- HfGeSe(100) surface [#129], 14.7 Å thick layer: WC calculated bandgap energy 0.00 eV
- intermetallic MgScHf(100) surface [#129], 7.9 Å thick layer: HSE06 hybrid DFT calculated bandgap energy 0.00 eV
- lead hafnium oxide (PbHfO<sub>3</sub>) [#11], (010) slab, 8.6 Å thick layer: HSE06 hybrid DFT calculated bandgap energy 4.00 eV [experimental value: bulk PbHfO3 (perovskite, Pbam): band gap 3.4 eV (optical measurement)]
- Sr<sub>2</sub>Mn<sub>3</sub>As<sub>2</sub>O<sub>2</sub>(100) surface [#139], 3.9 Å thick layer: HSE06 hybrid DFT calculated bandgap energy 0.00 eV
- Ta2AuAl [P4mm], (110) surface, 8.0 Å film: HSEsol calculated bandgap energy 0.00 eV
- CdSn4Se5 [I4/m]: WC (remark: doubtful: the cell's symmetry or starting geometry may have kept it from a lower structure) calculated bandgap energy 0.00 eV
- lead tin sulfide (PbSnS<sub>2</sub>) [#164], (10-10) slab, 4.7 Å thick layer: HISS calculated bandgap energy 1.39 eV [experimental value: bulk PbSnS2 (Pnma): optical gap 1.05 eV]
- intermetallic Fe<sub>4</sub>CoAl<sub>2</sub> [#166]: LDA (VWN) calculated bandgap energy 0.00 eV
- intermetallic CaScTaIr<sub>2</sub>, slab model of the (100) surface, thickness ≈ 9 Å, Ru substituted for the outermost Ir: DFT-LDA calculated bandgap energy 0.00 eV
- K<sub>2</sub>TeI<sub>3</sub>Br [#42]: HSE06 hybrid DFT calculated bandgap energy 2.41 eV
- HfZrAg [P4/mmm], (110) surface, 9.0 Å film: HSE06 hybrid DFT calculated bandgap energy 0.00 eV
- Ag<sub>2</sub>GeTe<sub>3</sub>(100) surface [#44], 8.9 Å thick layer: r2SCAN meta-GGA calculated bandgap energy 0.59 eV [experimental value: bulk Ag2GeTe3 (phase not stated): band gap 0.25 eV (thermal gap, transport)]
- Au [Im-3m], (311) surface, 12.2 Å film: OFR2 calculated bandgap energy 0.00 eV [experimental value: bulk Au (phase not stated): band gap 0 eV (a metal, no gap)]
- CdI2-type SiS2 [P-3m1], sheet, 3 layers: HSE06+D3 calculated bandgap energy 2.27 eV
- RbAlS2 [C2/c]: r2SCAN meta-GGA calculated bandgap energy 3.95 eV
- PbFe2HfO6 [Pmn21], (010) surface, 11.1 Å film: PBEsol+DMFT (remark: not the ground state) calculated bandgap energy 3.45 eV